| Compound | Symmetry | Case | Functional | Volume [Å³ per atom] | experimental value |
|---|---|---|---|---|---|
| HfPtSi | F-43m | -1.2% biaxial strain in the (001) plane | AM05+SOC | 18 | unstrained HfPtSi (Pnma): volume = 15.91 Å³/atom (diffraction) |
| Ti2CGe MAX phase | P63/mmc | +3% biaxial strain in the (0001) plane | DFT-PBEsol | 14 | - |
| CN2Ti3 | I4/mmm | - | DFT-PBEsol | 9 | - |
| CaSiO3 | R-3c | - | PBE+D3(BJ) | 14 | CaSiO3 (P-1): volume = 12.18 Å³/atom (diffraction) |
| Li5Mg3 | Cmmm | - | LAK | 20 | - |
| L12 Pt3Sc | Pm-3m | - | SCAN | 15 | volume = 15.45 Å³/atom (diffraction) |
| Mg2N2Sr | P-3m1 | - | DFT-r2SCAN | 14 | - |
| zinc-blende CdS | F-43m | - | revPBE+D3(BJ) | 25 | volume = 24.81 Å³/atom (diffraction) |
| Co2IrMo | P4/mmm | - | DFT-PBEsol | 12 | - |
| LuPt2Sb2Y | P-4m2 | - | DFT (LDA) | 22 | - |
| MgAgAs-type LuPtSb | - | - | DFT (LDA) | 22 | - |
| B2 RuSc | - | +0.5% isotropic strain within the (001) plane | DFT (LDA) | 16 | unstrained RuSc (Pm-3m): volume = 16.43 Å³/atom (diffraction) |
| cubic BaSnO3 | Pm-3m | at 5 GPa | PBE+D3(BJ)+SOC | 14 | BaSnO3 (Pm-3m) at ambient pressure: volume = 13.87 Å³/atom (diffraction) |
| cubic tantalum monocarbide | - | +1.6% isotropic strain within the (001) plane | DFT-r2SCAN | 11 | unstrained TaC (Fm-3m): volume = 11.04 Å³/atom (diffraction) |
| GaHSiSr | P3m1 | - | r2SCAN+D3(BJ) | 18 | volume = 19.00 Å³/atom (diffraction) |
| BaMg2Sb2 | P-3m1 | P = 3 GPa | PET-OMat-S (machine-learned potential) | 31 | BaMg2Sb2 (P-3m1) at ambient pressure: volume = 31.92 Å³/atom (diffraction) |
| CaCd2 | P6/mmm | - | r2SCAN+SOC | 26 | - |
| C (carbon) | R-3m | -2.4% isotropic strain within the (0001) plane | GFN1-xTB (tight binding) | 8 | unstrained C (Fd-3m): volume = 5.67 Å³/atom (313 K, diffraction) |
| antifluorite sodium selenide | - | - | PET-OMAD-S (machine-learned potential) | 26 | volume = 26.31 Å³/atom (diffraction) |
| magnesium aluminum oxide spinel | - | -2% uniaxial strain parallel to [001] | DFT-PBEsol | 9 | unstrained MgAl2O4 (Fd-3m): volume = 9.87 Å³/atom (diffraction) |
| half-Heusler GePdTi | - | - | PET-OMAD-S (machine-learned potential) | 17 | GePdTi (P-62m): volume = 15.52 Å³/atom (293 K, diffraction) |
| Ga4SbN3 | P-43m | - | DFT-PBEsol | 15 | - |
| NiAs-type rhodium monotelluride | - | - | DFT-PBEsol | 19 | volume = 19.51 Å³/atom (diffraction) |
| Mg3PbSe4 | Pm-3m | - | SCAN | 23 | - |
| rock-salt magnesium sulphide | Fm-3m | P = 5 GPa | PET-OMAD-S (machine-learned potential) | 16 | MgS (Fm-3m) at ambient pressure: volume = 17.61 Å³/atom (diffraction) |
| cubic rubidium sulphide | - | - | DFT (LDA) | 36 | volume = 37.31 Å³/atom (diffraction) |
| Ru2TaTi | P4/mmm | - | PET-OMat-S (machine-learned potential) | 15 | - |
| Na3As-type lithium phosphide | - | +2% isotropic strain within the (11-20) plane | PET-MAD-S 1.6+D3(BJ) (machine-learned potential) | 15 | unstrained Li3P (P63/mmc): volume = 14.63 Å³/atom (167 K, diffraction) |
| Al4CuPt | I422 | - | DFT-PBEsol | 15 | - |
| AuCd-type MoPt | - | +2.25% isotropic strain within the (010) plane | DFT (LDA) | 15 | - |
| CoAgAl2 | Fm-3m | - | DFT-PBEsol | 14 | - |
| As2CCa | R-3m | - | AM05 | 30 | - |